First-principles data

compound, space group, system, functional, remark, electron affinity [eV], experimental value
InAlPAs, Pm, "(010) surface, 14.3 Å film", PBE, -, 4.20, -
cubic CsO4Cl, -, "(110)-oriented surface, 5.7 Å film", PBE0@PBE, "doubtful: the cells may differ in a second way, such as a distortion that only some of them made, so their differences needn't come from the stated change", 0.96, -
Ga2AlSbAs2, #44, "(100)-oriented surface, 8.3 Å film", revTPSS, -, 4.08, -
indium phosphide (InP), -, "(110)-oriented surface, 8.4 Å film", HSE06@PBE, -, 3.80, "electron affinity 4.4 eV ((110) face, derived from the photoelectric threshold)"